According to r2SCAN, Ba2CaAl (space group P4/mmm) (in the unit cell of Sr2CaAl) (remark: doubtful) has an average v_F of 3.302 10⁵ m/s.

According to rSCAN, IrC (space group P63/mmc) has a near-Fermi-level density of states (DOS, window half-width ≈ 0.2 eV) of 0.760 states/eV per atom and an average v_F of 3.654 10⁵ m/s.

At the PBEsol level, aluminum monoxycarbide (space group R-3m) shows a lowest zone-center optical phonon frequency (negative if imaginary) of 146.5 cm-1.

According to HSE06, ordered SnSe0.5Te0.5 (space group Pmmn) (in the unit cell of Pb2SeTe) has a computed band-gap energy of 0.00 eV.

According to PET-MAD-S 1.6+D3(BJ) (machine-learned potential), La2SSe2 (space group Immm) has a compression modulus of 40 GPa.

At the PBEsol level, Ag2ZnHfTe4 (space group I-42m) shows an average electron effective mass of 0.50 m₀.

At the PBEsol level, BaCaMg (space group I4mm) ((110)-plane biaxial strain: -1%) shows a volume per atom of 39.0 Å3/atom.

According to EAM (force field), MgCu5 (space group Cmmm) (remark: doubtful: it relaxed to a cell whose proportions differ from the given one's by over 8%; without LO-TO splitting) has a top zone-centre optical mode of 348 cm-1.

At the HSE06 level, ordered BaS0.5Se0.5 (space group R-3m) (-2.4% uniaxial strain parallel to [0001]) shows an average Poisson strain of 0.760 %.

According to rVV10, ZrPtS3Te (space group P3m1) (+0.5% biaxial strain in the (0001) plane) has a lowest zone-center optical phonon frequency (negative if imaginary) of 28.48 cm-1.

According to HSE06, SrNbNO2 (space group P4mm) (+3% [100]/[001] shear strain) has a computed minimum vertical band gap of 3.359 eV. Measurements on unstrained SrNbNO2 (alloy, I4/mcm) find a band gap of 1.9 eV (optical absorption edge).

At the OFR2 level, Ca2ZnO2Br2 (space group C2/m) shows a volume per atom of 18.9 Å3/atom.

At the PBEsol level, HgCd2SSe2 (space group P3m1) shows a volume per atom of 27.2 Å3/atom.

According to r²SCAN+D3(BJ)-ATM, mercury sulfide (space group P42/mnm) has a heat of formation of -0.23 eV per atom. Experimentally, HgS (α (cinnabar), P3121) has a formation enthalpy of -58.2 kJ/mol (298 K).

According to LDA, Co4FeNi3 (space group Im-3m) has a heat of formation of 0.14 eV per atom.

At the mBEEF level, Mo2P3 (space group P-6m2) shows a volume per atom of 15.3 Å3/atom.

According to LDA, palladium dioxide (space group P-3m1) (remark: doubtful: it relaxed to a cell whose proportions differ from the given one's by over 8%) has a compression modulus of 86 GPa.

According to WC, MgZnHgO3 (space group P2/m) (+2% uniaxial strain parallel to [001]) has a computed minimum vertical band gap of 1.045 eV.

According to rev-vdW-DF2, LaHfPt2Ge2 (space group P-3m1) has a heat of formation of -1.02 eV per atom.

According to PET-OMAD-S (machine-learned potential), Ti2HfCN2 (space group Imm2) has a compression modulus of 260 GPa.

At the HSE06 level, ScInAlGaN4 (space group Cm) shows a density of 6.193 g/cm³, an average distance from each atom to its closest neighbor of 2.092 Å, an a of 10.17 Å, a cell parameter along the b axis of 3.074 Å, a unit-cell parameter c of 5.429 Å and a lattice angle β of the conventional cell of 99.20 degrees.

At the PBEsol level, CuCd2GaTe4 (space group I-42m) shows a lowest zone-center optical phonon frequency (negative if imaginary) of 42.76 cm-1, a directionally averaged lattice thermal conductivity κ_L at 300 K of 5.060 W/(m·K), a κ_lat ⊥ c at 300 K of 5.183 W/(m·K), a lattice thermal conductivity κ_L along c at 300 K of 4.814 W/(m·K) and a mean phonon thermal conductivity κ_ph at 300 K, excluding phonon-isotope scattering of 5.141 W/(m·K).

According to PBEsol, Pd7Hg (space group Fm-3m) has a near-Fermi-level density of states (DOS, window half-width ≈ 0.2 eV) of 1.510 states/eV per atom, a Voigt–Reuss–Hill shear modulus of 50.29 GPa, a Hill-averaged Young's modulus of 138.6 GPa, a C11 of 227.4 GPa, a C12 of 170.0 GPa and a C44 of 73.22 GPa.

At the PBEsol level, W2Rh (space group Fd-3m) (in the unit cell of Cr2Rh) shows a near-Fermi-level density of states (DOS, window half-width ≈ 0.2 eV) of 0.525 states/eV per atom.

According to LDA, Cs4TlBr5 (space group I4) (remark: without LO-TO splitting) has a top zone-centre optical mode of 108 cm-1.

At the r2SCAN level, AgIrS2 (space group R-3m) shows a heat of formation of -0.41 eV per atom.

According to EAM (force field), Pd3Cu2 (space group R-3m) (at 8 GPa) has a volume per atom of 13.2 Å3/atom.

At the PBEsol level, ZrGaTl2 (space group I4/mmm) shows a C13 of 47.30 GPa, a C33 of 137.4 GPa, a C44 of 46.47 GPa, a Poisson's ratio from the Hill-averaged bulk and shear moduli of 0.271, a longitudinal sound speed in the polycrystalline material of 3.617 km s⁻¹ and a transverse sound velocity v_t of the polycrystalline aggregate of 2.027 km s⁻¹.

At the r²SCAN+D3(BJ) level, Hf2SnS2Se4 (space group P3m1) (+1% uniaxial strain parallel to [11-20]) shows an average Poisson strain of -0.210 %.

At the r2SCAN level, K3SeO4H (space group P-43m) shows a heat of formation of -1.26 eV per atom.

At the PBEsol level, indium oxide (space group Pbcn) ((010)-plane biaxial strain: -3%) shows an E(ε) − E(0) of 20.79 meV per atom and an average of the two in-plane principal stresses (tension taken as positive) of -9.325 GPa.

At the r2SCAN level, ordered Ge0.25Si0.75 (space group R-3) ((0001)-plane biaxial strain: +0.5%) (remark: doubtful: the average over energy may be far from the value at the Fermi level itself, and can even change the other way) shows a near-Fermi-level density of states (DOS, window half-width ≈ 0.2 eV) of 0.064 states/eV per atom.